## niobium disulphide (NbS<sub>2</sub>) (R-3m), ε<sub>biax</sub> = -1% in the (0001) plane
GFN1-xTB (tight binding) results
remark: without LO-TO splitting
highest Γ-point phonon frequency: 364 cm-1
experiment: unstrained NbS2 (3-layer polytype, R3m): highest zone-centre phonon = 450 cm⁻¹ (Raman spectroscopy)

## Na2LiZr3Rh3Sn3 (Imm2)
MACE-MPA-0 (machine-learned potential) results
Hill shear modulus: 55.79 GPa
Hill Young's modulus E<sub>H</sub>: 143.9 GPa
largest normal-mode wavenumber at the simulation cell's Brillouin-zone center: 431.4 cm-1
ΔH<sub>mix</sub> relative to LiZrRhSn (F-43m) and NaZrRhSn (F-43m): 3.585 meV/atom
ν<sub>H</sub>: 0.290
polycrystalline longitudinal sound velocity: 4.939 km s⁻¹

## zinc blende manganese(II) telluride
TM results
remark: not the ground state
atomic volume: 31.0 Å3/atom
experiment: MnTe (P63/mmc): volume = 24.89 Å³/atom (diffraction)

## L12 FePd<sub>3</sub>, P = 2.5 GPa
r²SCAN results
cell parameter a: 3.844 angstrom
density: 10.97 g/cm^3
average nearest-neighbour interatomic distance: 2.718 angstrom
minimum first-shell distance around Pd: 2.718 angstrom
distance from palladium to the furthest atom in its first coordination sphere: 2.718 angstrom
volume change: -1.298 %
experiment: FePd3 (L1_2 (AuCu3 type), Pm-3m) at ambient pressure: a = 3.84 Å

## MoNi (Pmma)
r²SCAN results
density: 9.938 g/cm^3
average nearest-neighbour interatomic distance: 2.584 angstrom
cell parameter a: 4.255 angstrom
b: 2.609 angstrom
unit-cell parameter c: 4.655 angstrom
mean distance d<sub>avg</sub> of the 12 nearest atoms from the Ni site: 2.626 angstrom

## Hf<sub>2</sub>TaTiN<sub>2</sub> (Amm2)
OFR2 results
heat of formation: -1.32 eV atom⁻¹

## CdGaAsSe (R3m)
r²SCAN results
frequency of the lowest Γ-point optical mode (negative values denote imaginary frequencies): 45.37 cm-1

## Ca<sub>2</sub>CdIBr<sub>5</sub> (Cm), +2.4% [010] uniaxial strain
HSE06+D3(BJ) results
remark: without LO-TO splitting
highest Γ-point phonon frequency: 237 cm-1

## TaVNi6 (Cmmm)
GGA-PBEsol results
atomic volume: 11.4 Å3/atom

## Ba<sub>2</sub>PbGe (C2)
r²SCAN results
cell parameter a: 5.254 angstrom
b: 12.37 angstrom
unit-cell parameter c: 4.628 angstrom
density: 6.121 g/cm^3
average nearest-neighbour interatomic distance: 3.248 angstrom
mean Pb–neighbor distance (2 nearest neighbors): 2.915 angstrom

## molybdenum disilicide (MoSi<sub>2</sub>) (Cmcm)
HSEsol results
atomic volume: 13.2 Å3/atom
experiment: MoSi2 (I4/mmm): volume = 13.42 Å³/atom (diffraction)

## Sc<sub>3</sub>CuIn<sub>3</sub>Si<sub>2</sub> (P-62m)
r2SCAN+D3(BJ)-ATM+SOC results
density of states N(E) averaged over approximately E<sub>F</sub> ± 0.2 eV: 0.531 states/eV per atom

## Hg<sub>2</sub>Zn<sub>3</sub>S<sub>5</sub> (R3m)
LDA results
hole conductivity effective mass (directional harmonic mean): 0.233 mₑ

## Nb<sub>2</sub>Te (P4/nmm)
r2SCAN+D3(BJ) results
cell parameter a: 3.472 angstrom
unit-cell parameter c: 10.63 angstrom
density: 8.126 g/cm^3
average nearest-neighbour interatomic distance: 2.857 angstrom
mean Te–neighbor distance (5 nearest neighbors): 2.880 angstrom

## SrAgAs (P6<sub>3</sub>/mmc)
TM results
atomic volume: 24.2 Å3/atom
experiment: volume = 24.55 Å³/atom (diffraction)

## IrBiS (Pca2<sub>1</sub>)
HSE06 results
calculated E<sub>g</sub>^dir: 1.700 eV